First-principles data

free-standing (001) slab of polar orthorhombic (Pca21) ZrO$_{2}$ with 4 cation layers, P ∥ c, F⁻(ads) on the P+ face and substitutional F_O on the P− face, 1 of each per 27 Å² cell by one-shot HSE06 on r2SCAN+rVV10 orbitals and geometries (remark: not checked against measurements; the k-mesh can miss a band edge) -> bulk-referenced electron affinity (positive polarization face) 1.91 eV, electron affinity from the bulk CBM at the negative polar surface 3.04 eV
O vacancy with added H near the interface of orthorhombic Hf0.5Zr0.5O2(100) on amorphous SiO2, d = 0.7 Å from interface 1, in the o-Hf$_{0.5}$Zr$_{0.5}$O$_{2}$ region by r2SCAN (remark: one site in one model; the passivant doesn't stay bonded at the defect; includes a wider rearrangement of the stack; its depth differs with its charge; not checked against measurements) -> binding energy (positive if bound) relative to interstitial H 6.2 Å into the orthorhombic Hf0.5Zr0.5O2 (Fermi level at the VBM of orthorhombic Hf0.5Zr0.5O2) 1.16 eV, binding energy (positive if bound) relative to interstitial H 6.2 Å into the orthorhombic Hf0.5Zr0.5O2 (Fermi level at mid-gap of orthorhombic Hf0.5Zr0.5O2) 1.16 eV
a-GaZnO (Ga:Zn = 1:5), Zn atom (neighbours O at 1.93, 1.93 and 1.94 Å; nearest metal Zn at 2.88 Å; 1.83 Å from the defect) at an O vacancy (charge +1; the missing O was bonded to 4 Zn; nearest metals Zn at 1.8 Å, Zn at 2.1 Å, Zn at 2.3 Å, Zn at 2.5 Å and Zn at 3.4 Å) by LAK on r2SCAN geometries (remark: a learned potential made the glass; this form is never the stable one in HSE06) -> s contribution to the local spin moment in the PAW sphere 0.017 electrons, on-site p spin magnetisation within the PAW radius 0.025 electrons, local d spin magnetization in the PAW sphere 0.016 electrons
gas-phase reaction Hhfac → CF3CCC(CF3)O + H2O, Hhfac: hexafluoroacetylacetone (enol), hfac: hexafluoroacetylacetonate by ωB97M-V//PBE0-D3(BJ) in PySCF (remark: this method missed its lab check on main-group barriers) -> one-step enthalpy of activation, 298 K 348.0 kJ/mol
HfO2 (P21/c), baddeleyite structure, axes a < b < c, β = 100°, in uniaxial strain normal to (010), lateral lattice held by r2SCAN -> true stress σ at a tensile strain of 1.2% 5.18 GPa, true stress σ at a tensile strain of 3% 12.3 GPa, true stress σ at a tensile strain of 6% 21.7 GPa, true stress σ at a tensile strain of 7.5% 24.5 GPa, true stress σ at a tensile strain of 8.5% 25.1 GPa, true stress σ at a tensile strain of 9% 24.9 GPa
BaAl$_{2}$Si$_{2}$ (No. 62), c > a > b by r2SCAN -> unit cell dimension a 10.148 Å, unit cell dimension b 4.236 Å, lattice parameter c 10.896 Å; vs experimental value: a = 10.074, b = 4.226, c = 10.865 Å (10 K, diffraction, on the paper's own axes)
gas-phase reaction PEt3 + HF → PEt2F + C2H6 by CCSD(T)//PBE0-D3(BJ) (remark: not checked against measurements; the barrier from the reactants' complex may be much higher) -> ΔH‡ (298 K), one step, relative to separated reactants 257.8 kJ/mol
bare W(110), dicarbonyl(methylcyclopentadienyl)(nitrosyl)molybdenum adsorbed on a full inhibitor layer of (dimethylamino)trimethylsilane (bound by SiMe3(NMe2) → SiC5H14N* + ½ H2; 2.0 per nm²), less one molecule per cell,, 1.48 nm² cell by transition-state theory on r2SCAN+rVV10 (remark: not checked against measurements; with estimated vibrations) -> Arrhenius activation energy of molecular desorption at 250 °C 6.25 eV, log10(ν$_{des}$ / s⁻¹) for desorption of the intact molecule at 250 °C 22.1, base-10 logarithm of the rate constant for desorption of the intact molecule in s⁻¹ at 150 °C -52.4, base-10 logarithm of the rate constant for desorption of the intact molecule in s⁻¹ at 250 °C -38.1, base-10 logarithm of the rate constant for desorption of the intact molecule in s⁻¹ at 350 °C -28.5
WS$_{2}$ (2H, freestanding monolayer, 4% biaxial tension) with C in place of one S atom by r2SCAN+rVV10 (remark: not checked against measurements) -> formation energy when neutral (from graphite and α-S) 3.77 eV
Si dangling bond back-bonded to three C atoms near the Al$_{2}$O$_{3}$/4H-SiC(0001) interface, 0.9 Å deep in 4H-SiC, interface 1, Si-face (0001) 4H-SiC/Al$_{2}$O$_{3}$ by HSE06 (remark: one site in one model) -> total spin magnetisation in charge state 0 1 Bohr magnetons, Si–C bond length, the shortest bond of the Si atom, in charge state 0 1.872 Å, IAO charge of the Si atom, charge state 0 0.79 e, largest Hirshfeld atomic magnetic moment, on Si, in charge state 0 0.57 Bohr magnetons
P21/c HfO$_{2}$ co-doped with 6.25% Gd and 3.12% Ti on the cation sublattice, charge-compensated by vacancies on 1.56% of O sites, σ = 0, single SQS configuration, Hf$_{29}$Gd$_{2}$TiO$_{63}$ by HSE06 (remark: not checked against measurements; 4f levels left out) -> calculated band-gap energy (counting any defect levels) 4.4 eV
(2×1) Si(100) with H on every dimer atom, one each, etch step (*Si)SiCl3 + Cl(g) → *Si• + SiCl4(g) (Cl• breaking the last Si-Si back bond; once the site has reacted with 2 HCl), A = 1.18 nm² per surface cell by rev-vdW-DF2//r2SCAN+rVV10 (remark: not checked against measurements; its electronic state is in doubt) -> product desorption energy 0.36 eV
amorphous SiO2 with 4.1 OH per nm², Cl atom (in a molecule with no bond to the surface; bonded to Si; accepting an H bond from O; one of 3 alike) of intact adsorbed Si(nPr)Cl3, coverage 0.69 per nm² by r2SCAN ΔSCF on r2SCAN+rVV10 geometries (remark: its lab check passed, but had no case like this; one small patch, and a learned potential made the glass; the surface is metastable, as it has a lower form) -> Cl 2p3/2 XPS peak position on a binding-energy scale zeroed at the adsorbate-free surface's vacuum level and calibrated with one measured line 205.91 eV
cleavage of the Si–O bond of Si(OH)F$_{2}$-OH by HF in the presence of H$_{3}$O⁺ in water, reactants plus 3 explicit H2O, preformed etchant complex conc. 1 M, associative mechanism by LC-ωPBE-D3(BJ)/SMD//B3LYP-D4 (remark: this method missed its lab check) -> relative free energy of the product complex (PC) at 25 °C, with the sum of the isolated reactants set to zero 24.9 kJ/mol
[TiF(OH)(H$_{2}$O)$_{4}$]2+ cation in aqueous media, octahedral, spin multiplicity 1 by B3LYP-D4/C-PCM with 12 explicit outer waters (remark: a structure keeps a stray imaginary mode) -> d$_{avg}$(Ti–F) 1.814 Å, average Ti–OH bond length 1.746 Å, average Ti–OH₂ bond length 2.084 Å, number of H-bonds donated to outer-shell waters 9, no. of H-bonds accepted from outer H₂O 1
Mo(110) (clean surface), reaction EtSH → SEt* + H* (by S-H scission; EtSH = ethanethiol), 1.12 nm² supercell, gas pressure 10 Pa by transition-state theory on optB88-vdW//r2SCAN+rVV10 (remark: r2SCAN+rVV10 missed its lab check on sticking probabilities; with estimated vibrations) -> log10 of the site-normalised net rate (s⁻¹) at 150 °C, parallel reactions not considered 4.5, log10 of the site-normalised net rate (s⁻¹) at 250 °C, parallel reactions not considered 4.5, log10 of the site-normalised net rate (s⁻¹) at 350 °C, parallel reactions not considered 4.4, log10 of the site-normalised net rate (s⁻¹) at 450 °C, parallel reactions not considered 4.4
a-InGaZnO (In:Ga:Zn = 1:1:2), In atom (bonded to 5 O; 3.77 Å from the defect) at an O vacancy holding one H (charge -1; as H on metal; the missing O was bonded to 3 In and 1 Zn; nearest metals Zn at 1.9 Å, In at 2.2 Å, In at 2.6 Å, In at 3.1 Å and Zn at 3.7 Å) by LAK on r2SCAN geometries (remark: such values missed their lab check, which had only other elements; a learned potential made the glass; metals trap two of the electrons, and in HSE06 such forms are almost never as stable as charge +1; includes a lasting rearrangement of the glass) -> C_Q (e²qQ/h) of ¹¹⁵In 255 MHz
a-SiOCN containing 11 at.% H (Si$_{40}$O$_{40}$N$_{18}$C$_{10}$H$_{14}$ cell), one NH3 molecule, at one cell's bottleneck, in a ring of 8 Si, 1 C, 2 N and 5 O atoms, centred 2.03 Å from the nearest atom of the undisturbed glass, closest contact H to H 2.07 Å by r2SCAN+rVV10 (remark: not checked against measurements; the glass is a bond-switching model) -> percolation barrier for permeation through the glass, measured from the free gas 0.15 eV, migration barrier from the lowest-energy site to the highest saddle point on the most favorable path through the glass 0.90 eV, ZPE-corrected minus uncorrected permeation barrier 0.10 eV
sphalerite (zinc sulfide), point defect V$_{Zn}$, ground-state configuration in each charge state by DD-r2SCAN (remark: not checked against measurements) -> lowest eigenvalue of the elastic dipole tensor in charge state 0 (positive for lattice expansion) -4.2 eV, intermediate eigenvalue of the elastic dipole tensor in charge state 0 (positive for lattice expansion) 1.8 eV, largest eigenvalue of the defect force-dipole tensor at charge 0 (positive when the defect expands the lattice) 3.9 eV
gas-phase dissociation MoCpCl⁺ → MoCp⁺ + Cl by ωB97M-V//ωB97X-D3(BJ) (remark: not checked against measurements) -> D(0 K) 4.42 eV
monoclinic P21/c ZrO$_{2}$ with 6.25% cation-site La doping and 1.56% of O sites vacant for charge compensation, epitaxial constraint: polar phase (111), biaxial strain 0%, orientation of lowest energy for this phase, 1 SQS, Zr$_{30}$La$_{2}$O$_{63}$ by r2SCAN+rVV10 (remark: not checked against measurements; the monoclinic phase is strongly distorted) -> average clamped static dielectric constant 22.7, static ε^S$_{33}$ in the film frame, long axis at ~55° and twofold axis at ~55° to the film normal, normal within the obtuse monoclinic angle 24.5, direction-averaged optical permittivity 5.05, smallest principal value of ε$_{r}$^S (static) 20.6, intermediate principal static dielectric constant (strain-clamped) 22.0, largest eigenvalue of the static dielectric tensor at fixed strain 25.6
gas-phase dissociation SiCl2(thf) → SiCl(thf) + Cl, thf: tetrahydrofuran by B2GP-PLYP-D3(BJ)//ωB97X-D3(BJ) (remark: not checked against measurements) -> BDE(0 K) 4.40 eV
Al$_{3}$Lu (No. 221), point defect Lu$_{i}$, with one aluminum atom dislodged from its original site by RPBE + defect scattering theory (remark: not checked against measurements; less reliable, as a host atom has left its site; another form may be the real one) -> residual resistivity increase per at.% of defects, dilute limit 27.7 μΩ cm per at.%
Mn single atom + V_S(top) + V_S(bottom), nearest pair, in free-standing 1T-TiS$_{2}$ monolayer by HSE06+rVV10 on r2SCAN+rVV10 geometries (remark: the same calculation in r2SCAN+rVV10 missed its lab check; includes a lasting relaxation of the sheet; the empty opening is metastable) -> maximum binding energy over all sites, relative to the free atom (positive = bound) 2.96 eV, energy at the penetration transition state, referenced to the free atom -1.53 eV, energy at the global minimum site vs. adatom on the pristine sheet -0.03 eV, energy at the through-sheet saddle point with respect to an adatom on the defect-free sheet 1.40 eV